We ran PBEsol on YCrFeCoC (space group Pmmm) (-3% biaxial strain in the (001) plane) and found that its calculated Eg is 0.00 eV.
We ran HSE06@PBE on a two-dimensional crystal of Sb4SSeTe4 (uniaxial ε = +2% along the shortest lattice translation) and found that its calculated Eg is 1.12 eV.
When ordered Ta0.5Nb0.5Al3 (space group P4/mmm) is calculated with vdW-DF3-opt2, the near-Fermi-level density of states (DOS, window half-width ≈ 0.4 eV) is 0.170 states/eV per atom.
We ran rev-vdW-DF2 on TiBr2Cl (space group Amm2) (+0.5% biaxial strain in the (100) plane) (remark: doubtful: the gap is so narrow that the bands may be crossed or inverted) and found that its calculated Eg is 0.11 eV.
We ran LDA on C10H6As4O4 (space group Fmmm) (remark: doubtful: it includes the strain energy of another functional's geometry) and found that its formation enthalpy is -0.12 eV atom⁻¹.
When Au3Cu (space group Pmmn) (+0.8% equibiaxial strain in (001)) is calculated with SevenNet-l3i5 (machine-learned potential), the average volume per atom is 16.8 Å³/atom. Measurements on unstrained Au3Cu (Pm-3m) find a volume of 17.07 Å³/atom (diffraction).
When ordered CdSe0.125Te0.875 (space group Pmm2) is calculated with SCAN+rVV10, the average volume per atom is 33.7 Å³/atom.
When GdSn3 (space group P4/mmm) is calculated with MS0, the near-Fermi-level density of states (DOS, window half-width ≈ 0.4 eV) is 0.502 states/eV per atom and the largest local magnetic moment (spin contribution) is 6.921 Bohr magnetons.
When Hf6CN2 (space group P-31m) is calculated with r²SCAN, the average volume per atom is 15.8 Å³/atom.
When NaMnPO5 (space group P-1) (+3% shear strain between [001] and [010]) is calculated with HSE06, the magnetization M is 0.00 μB/atom.
When YNiCu (space group Pmma) (+1% equibiaxial strain in (100)) is calculated with HSE06, the calculated Eg is 0.00 eV.
When W6NiGa (space group Pm-3) (+2.4% biaxial strain in the (110) plane) is calculated with HSE06, the calculated Eg is 0.00 eV.